Computed values

## LaCu₃Sb₂ (space group C2/m, monoclinic)
r2SCAN+rVV10 results
average volume per atom: 20.3 Å3/atom

## CoSc₂ZrO₆ (space group Ibca, orthorhombic)
r2SCAN+U results
average volume per atom: 11.9 Å3/atom

## Cs₂ErInBr₆ (space group P2₁/c, monoclinic)
HSEsol results
average volume per atom: 38.8 Å3/atom

## CuMgGe₃N₅ (space group P2₁/c, monoclinic)
r²SCAN results
average volume per atom: 12.0 Å3/atom

## ZnNi₂ZrO₅ (space group Cm, monoclinic)
r2SCAN+U results
average volume per atom: 11.1 Å3/atom

## antimony(III) sulfide (Sb₂S₃) (space group Pmmn, orthorhombic), spin polarisation off
r2SCAN+rVV10 results
average volume per atom: 26.1 Å3/atom
expt.: Sb2S3 (Pnma): volume 24.25 Å³/atom (173 K, diffraction)

## BaTi4Cu2 (space group P4/nmm)
r²SCAN results
average volume per atom: 22.1 Å3/atom

## BaSnSb₂S₆ (space group P3̄1c, trigonal)
r²SCAN results
average volume per atom: 27.2 Å3/atom

## V₂Sn (space group I4/mmm, tetragonal)
r²SCAN results
average volume per atom: 16.4 Å3/atom

## Mn₅Ge₃C (space group P6₃/mcm, hexagonal)
r²SCAN results
average volume per atom: 12.5 Å3/atom

## GaRhO₂(SeO₃) (space group Pna2₁, orthorhombic), spin polarisation off
r2SCAN+U+rVV10 results
average volume per atom: 10.8 Å3/atom

## Fe₂Ni₂Ir (space group C2/m, monoclinic)
r²SCAN results
average volume per atom: 12.0 Å3/atom

## Sc₂Ge₂NF₁₃ (space group P1̄, triclinic)
r2SCAN+rVV10 results
average volume per atom: 12.9 Å3/atom

## Fe2CuAuP2 (space group P21/m)
r2SCAN+rVV10 results
average volume per atom: 12.9 Å3/atom

## Nb₂VN₃ (space group P3̄m1, trigonal)
GGA-PBEsol results
average volume per atom: 9.9 Å3/atom

## Y2NbO5 (space group C2/m)
r²SCAN results
average volume per atom: 13.6 Å3/atom

## InNbO₃ (space group Pca2₁, orthorhombic)
r2SCAN+rVV10 results
average volume per atom: 14.3 Å3/atom

## Pt₂GaSe₅F (space group Pm, monoclinic)
r2SCAN+rVV10 results
average volume per atom: 22.1 Å3/atom

## VCu₃P₂ (space group P4̄m2, tetragonal)
r2SCAN+rVV10 results
average volume per atom: 13.8 Å3/atom

## GaGeF₇ (space group C222₁, orthorhombic)
r2SCAN+rVV10 results
average volume per atom: 11.1 Å3/atom

## bismuth trioxide (Bi₂O₃) (space group Fdd2, orthorhombic), spin polarisation off
r²SCAN results
average volume per atom: 17.7 Å3/atom
expt.: Bi2O3 (P-421c): volume 16.88 Å³/atom (diffraction)

## Mn7Ir5 (space group Pmmm)
r²SCAN results
average volume per atom: 13.8 Å3/atom

## LaBiSbO₆ (space group P2₁/c, monoclinic)
r2SCAN+rVV10 results
average volume per atom: 13.8 Å3/atom

## CoAl₂ (space group P3̄m1, trigonal)
r²SCAN results
average volume per atom: 12.5 Å3/atom